First-principles data

compound; space group; system; method; remark; theoretical band gap [eV]; observed
BaAl2ZrO6; P4/mmm; -; HSE06@PBE; -; 3.56; -
ordered Sn₀.₂₅Si₀.₇₅O₂; C2, monoclinic; at a pressure of 9 GPa; PBE0@PBE; -; 5.91; -
ScInN2; P-3m1; -; PBEsol; -; 0.65; -
ordered Ga₀.₅Al₀.₅As₀.₅Sb₀.₅; R3m, rhombohedral; -; r2SCAN; -; 0.67; -
ordered CaHf₀.₅Zr₀.₅O₃; P4/mmm, tetragonal; -; HSE06@PBE; -; 5.36; -
beta-quartz silicon(IV) oxide; -; +1% (101̄0) biaxial strain; rVV10; -; 5.23; unstrained SiO2 (α-quartz, P3121): band gap 8.9 eV
gadolinium nickel borocarbide; I4/mmm, tetragonal; -; rSCAN; -; 0.00; -
indium(II) sulfide; I4/mcm, tetragonal; -; HSE06@PBE; -; 0.78; InS (orthorhombic, Pnnm): band gap 2.11 eV (single crystal, 10 K, optical absorption)
bismuth tellurium chloride; P6₃mc, hexagonal; -0.8% (0001) biaxial strain; LDA; -; 1.15; unstrained BiTeCl (polar hexagonal layered, P63mc): band gap 0.7 eV (optical spectroscopy)
Al₇N₂P₃As₂; Imm2, orthorhombic; -; PBE; -; 0.37; -
lanthanum scandium oxide; P3m1, trigonal; -; TPSS; -; 3.72; LaScO3 (Pnma): band gap 6.0 eV (onset of optical conductivity)
Ti₂CO₂; I4̄m2, tetragonal; -; GW (G₀W₀@PBE); -; 1.76; -
ordered Ge₂.₅Si₀.₅N₄; R3̄m, rhombohedral; +2% (101̄0) biaxial strain; PBEsol; -; 1.77; -
CuPt-ordered Ga2PAs; R3m; -; GLLB-SC; -; 1.41; Ga2PAs (alloy, F-43m): band gap 2.0 eV (300 K)
WMo3Se2Te6; P3m1; +2.4% biaxial strain in the (0001) plane; r²SCAN+rVV10; doubtful: the gap is so narrow that the bands may be crossed or inverted; 0.08; -
Li₂YTe₂F; Cmmm, orthorhombic; -; BLYP; -; 0.62; -